First-principles data

compound  symmetry  functional  computed band gap [eV]  experiment
orthorhombic Sr4Fe6O13  Iba2  HSE  2.55  -
orthorhombic Mg2PN3  Cmc21  HSE  5.07  band gap 5.0 eV (powder, diffuse reflectance)
monoclinic CrTe5  P2/m  r²SCAN  0.00  -
monoclinic Ca4MnO5  C2/m  HSE  4.41  -